## BaSnS₂ (P2₁/c, no. 14)
PBEsol results
cell volume per atom: 28 Å³ per atom
observed: volume = 28.57 Å³/atom (diffraction)

## alpha-potassium hydrogen fluoride
HSE06 results
cell volume per atom: 14 Å³ per atom
observed: volume = 13.68 Å³/atom (diffraction)

## CsSCN (Pnma)
HSE06+D3 results
cell volume per atom: 26 Å³ per atom
observed: volume = 26.31 Å³/atom (diffraction)

## CsSbSe₂ (P2₁/c, no. 14)
PBE+D3 results
cell volume per atom: 35 Å³ per atom
observed: volume = 35.65 Å³/atom (diffraction)

## jalpaite Ag₃CuS₂
r2SCAN+D3 results
cell volume per atom: 18 Å³ per atom
observed: volume = 18.41 Å³/atom (diffraction)

## fluorite-type LaH2 (Fm-3m)
PET-OMat (a learned potential that was trained on PBE), at its own relaxed structure and not DFT's results
cell volume per atom: 15 Å³ per atom
observed: volume = 15.00 Å³/atom (diffraction)

## beta-uranyl oxide
PBE results
cell volume per atom: 16 Å³ per atom
observed: UO3 (Pm-3m): volume = 17.82 Å³/atom (diffraction)

## pyrochlore ytterbium titanate
r2SCAN+D3 results
cell volume per atom: 11 Å³ per atom
observed: volume = 11.68 Å³/atom (diffraction)

## α-samarium
optB86b-vdW results
cell volume per atom: 32 Å³ per atom
observed: volume = 33.12 Å³/atom (diffraction)

## β-silver(I) iodide (P6₃mc, no. 186)
PBE results
cell volume per atom: 36 Å³ per atom
observed: volume = 34.03 Å³/atom (diffraction)

## manganese(II) tungstate (MnWO₄) (P2/c, no. 13)
PBEsol, at 300 K with vibrations, on the crystal relaxed again in that results
cell volume per atom: 11 Å³ per atom
observed: volume = 11.50 Å³/atom (diffraction)

## LiClO4 (Pnma)
optB86b-vdW results
cell volume per atom: 12 Å³ per atom
observed: volume = 12.05 Å³/atom (diffraction)

## 1T-zirconium diselenide (P-3m1, no. 164)
PBE+D3 results
cell volume per atom: 24 Å³ per atom

## cubic Laves phase MgCu₂
rev-vdW-DF2 results
cell volume per atom: 14 Å³ per atom
observed: volume = 14.42 Å³/atom (diffraction)

## cubic pyrochlore silver antimonate
r2SCAN results
cell volume per atom: 14 Å³ per atom
observed: volume = 13.44 Å³/atom (298 K, diffraction)

## xenotime thulium orthophosphate
SCAN results
cell volume per atom: 11 Å³ per atom
observed: volume = 11.62 Å³/atom (diffraction)